Computed values

[PBEsol] tetragonal Sr2CuO4 (I4/mmm), at 4 GPa (remark: without LO-TO splitting): highest optical phonon frequency at Γ = 601 1/cm
[AM05] cubic Cu3N (remark: without LO-TO splitting): highest optical phonon frequency at Γ = 669 1/cm [measured: Cu3N (cubic anti-ReO3, Pm-3m): highest zone-centre phonon = 629.1 cm⁻¹ (film, FTIR reflectivity and transmissivity)]
[rVV10] CaBi2O4 (R-3m) (remark: without LO-TO splitting): highest optical phonon frequency at Γ = 637 1/cm
[PET-MAD-S 1.6+D3(BJ) (machine-learned potential)] cubic SnC2N4 (Pn-3m) (remark: without LO-TO splitting): highest optical phonon frequency at Γ = 2345 1/cm
[PBEsol] In2Al2Sb3As (P-4m2) (remark: without LO-TO splitting): highest optical phonon frequency at Γ = 327 1/cm
[MACE-MPA-0 (machine-learned potential)] In3GaAs3Sb (R3m) (remark: without LO-TO splitting): highest optical phonon frequency at Γ = 227 1/cm
[PET-OMat-S (machine-learned potential)] orthorhombic Ti2CSi (Pmn21) (remark: without LO-TO splitting): highest optical phonon frequency at Γ = 533 1/cm
[PBEsol] rhombohedral MgBeZn2Se4 (R3m), on the lattice of MgBeZn2S4 (remark: without LO-TO splitting): highest optical phonon frequency at Γ = 596 1/cm
[PET-OMat-S (machine-learned potential)] cubic CrMn2Ni (Fm-3m), +3.6% biaxial strain in the (001) plane, other dimensions held (remark: without LO-TO splitting): highest optical phonon frequency at Γ = 203 1/cm
[PBEsol] B2 NiAl, +1% uniaxial strain along [110] (remark: without LO-TO splitting): highest optical phonon frequency at Γ = 307 1/cm
[HSE06+D3] trigonal Hf2SnS6 (P-3m1), at 0.5 GPa (remark: without LO-TO splitting): highest optical phonon frequency at Γ = 374 1/cm
[PET-OMat-S (machine-learned potential)] tetragonal Fe6SbSi (P4/mmm) (remark: without LO-TO splitting): highest optical phonon frequency at Γ = 321 1/cm
[SevenNet-l3i5 (machine-learned potential)] rhombohedral Zr2NbMoC3 (R3m) (remark: without LO-TO splitting): highest optical phonon frequency at Γ = 640 1/cm
[rVV10] trigonal NbW3Se7Te (P3m1) (remark: without LO-TO splitting): highest optical phonon frequency at Γ = 297 1/cm
[PBEsol] orthorhombic Sc2Zn2Sn (Cmmm) (remark: without LO-TO splitting): highest optical phonon frequency at Γ = 254 1/cm
[PBEsol] trigonal Nb2W3Mo4 (P-3m1), +1% biaxial strain in the (0001) plane (remark: without LO-TO splitting): highest optical phonon frequency at Γ = 247 1/cm
[PET-MAD-S 1.6 (machine-learned potential)] cubic W2ZnSe4 (Fd-3m) (remark: without LO-TO splitting): highest optical phonon frequency at Γ = 277 1/cm
[PBEsol] monoclinic Ni4AgSb (C2/m) (remark: without LO-TO splitting): highest optical phonon frequency at Γ = 253 1/cm
[PET-OMAD-S (machine-learned potential)] Sc2HfN3 (Immm) (remark: without LO-TO splitting): highest optical phonon frequency at Γ = 583 1/cm
[PBEsol] MgPb7SSe7 (P3m1) (remark: doubtful: the cells may differ in a second way, such as a distortion that only some of them made, so their differences needn't come from the stated change; without LO-TO splitting): highest optical phonon frequency at Γ = 237 1/cm
[PBEsol] monoclinic ordered ZnS0.6Te0.4 (C2), +3% uniaxial strain along [010] (remark: without LO-TO splitting): highest optical phonon frequency at Γ = 309 1/cm
[r2SCAN] rhombohedral SrLi6F8 (R-3) (remark: without LO-TO splitting): highest optical phonon frequency at Γ = 565 1/cm
[AM05] cubic ordered Mg0.75Zn0.25Te (P-43m) (remark: without LO-TO splitting): highest optical phonon frequency at Γ = 269 1/cm
[PBEsol] monoclinic KC2O2 (C2/m) (remark: without LO-TO splitting): highest optical phonon frequency at Γ = 1797 1/cm
[SevenNet-0+D3(BJ) (machine-learned potential)] Sn4SiGe3 (Cm), +1% uniaxial strain along [001] (remark: without LO-TO splitting): highest optical phonon frequency at Γ = 319 1/cm
[r²SCAN+rVV10] triclinic PtSe6Br2 (P-1) (remark: without LO-TO splitting): highest optical phonon frequency at Γ = 277 1/cm
[r2SCAN] Mo3Rh (Pm-3n) (remark: without LO-TO splitting): highest optical phonon frequency at Γ = 261 1/cm
[MACE-MPA-0 (machine-learned potential)] rhombohedral GaGeAs (R-3m) (remark: without LO-TO splitting): highest optical phonon frequency at Γ = 261 1/cm
[PBEsol] trigonal MgBeZn2Te4 (P3m1) (remark: without LO-TO splitting): highest optical phonon frequency at Γ = 458 1/cm
[r2SCAN] trigonal PbSi2CGe2 (P3m1), +2% biaxial strain in the (11-20) plane (remark: without LO-TO splitting): highest optical phonon frequency at Γ = 710 1/cm
[r2SCAN] trigonal TiV2SiC4 (P3m1) (remark: doubtful; without LO-TO splitting): highest optical phonon frequency at Γ = 719 1/cm
[PBEsol] hexagonal AgCuS (P63/mmc), on the lattice of NaCuS (remark: without LO-TO splitting): highest optical phonon frequency at Γ = 235 1/cm